First-principles data

- Dy3Hg2TlSn2 [Cmcm]: a learned potential, quasi-harmonic to first order, on a structure that the potential relaxed and DFT didn't α_c (300 K, MLIP) 12.0 ppm/°C
- Sc3Ti2N5 [I4/mmm]: phonons alone in r2SCAN, at 300 K electron MFP at 300 K from r²SCAN 9.6 nm
- NbRbCl6 [R-3, rhombohedral], temperature: 300: PET-OMAD, anharmonic (SCPH) (on a structure that the potential relaxed and DFT didn't) minimum static SCPH frequency in the supercell at 300 K with a machine-learning interatomic potential 14 1/cm, static-limit frequency of the lowest-lying mode that doubles the unit cell, from SCPH at 300 K with a machine-learned force field 16 1/cm, degree of anharmonicity σ at 300 K from SCPH with a machine-learning potential 0.38, MLIP-based SCPH lattice vibrational free energy at 300 K -48.7 meV/atom, lowest temperature of dynamical stability from SCPH with an MLIP 0.0 K
- samarium(III) nitride [Fm-3m, cubic]: r²SCAN (remark: 4f moments left out) magnetic moment 0.00 μB/atom; vs measured: net moment = 0.0175 μB/atom (roughly, with spin and orbital parts nearly cancelling)
- HgMnCl4 [R-3m]: r2SCAN+U+rVV10, averaged at 300 K ⟨m_h*⟩ 3.13 m₀
- molybdenum diboride [Pmmn, orthorhombic]: r²SCAN magnetic moment 0.00 μB/atom
- ZnTe [P6422]: r2SCAN+rVV10 electron density-of-states effective mass 0.26 m₀, minimum directional electron effective mass 0.12 m₀, electron effective mass in the heaviest direction 0.26 m₀, vertical energy gap from the conduction band edge to the next band up 1.83 eV, hole density-of-states effective mass 1.38 m₀, lowest hole effective mass in any crystal direction 0.12 m₀; vs measured: ZnTe (F-43m): electron mass = 0.13 m_e; ZnTe (zincblende, F-43m): hole mass = 0.65 m_e
- Ga4HgAs4Se [R3m, rhombohedral]: r2SCAN+rVV10 ΔH_f -0.40 eV per atom
- Hf3Sc2Si3 [P6_3/mcm, hexagonal]: r²SCAN volume 18.5 A^3/atom
- Ca2Pt3 [Immm]: r²SCAN magnetic moment 0.00 μB/atom
- OsCaNa2O6 [P2_1/c, monoclinic], temperature: 300: Boltzmann equation in PET-MAD, on a structure that the potential relaxed and DFT didn't off-diagonal share of the lattice thermal conductivity at 300 K in an MLIP-based BTE calculation 26 %, relative weight of the four-phonon channel in the scattering of phonons that carry heat, from MLIP-based Boltzmann transport at 300 K 14 %, phonon MFP at 50% of cumulative κ_L at 300 K from the Boltzmann transport equation with an MLIP 10.8 nm
- Na2Rb [Imma, orthorhombic]: r²SCAN volume 55.7 A^3/atom
- perovskite strontium tin oxide [Pnma, orthorhombic]: G0W0 from r2SCAN, before the exciton calculated G0W0 band gap without excitonic effects 4.08 eV
- AlB [P6_3/mmc, hexagonal]: r2SCANh volume 10.6 A^3/atom
- zinc nitride fluoride [I-42d, tetragonal]: HSE06 calculated band gap 2.35 eV; vs measured: Zn2NF (phase not stated): band gap = 2.8 eV
- TlCsSO4 [P-3m1, trigonal]: r2SCAN+rVV10 D_calc 5.57 g/cm3, signed distance to the hull of all other phases (positive above) 39 meV/atom, E_coh 4.23 eV per atom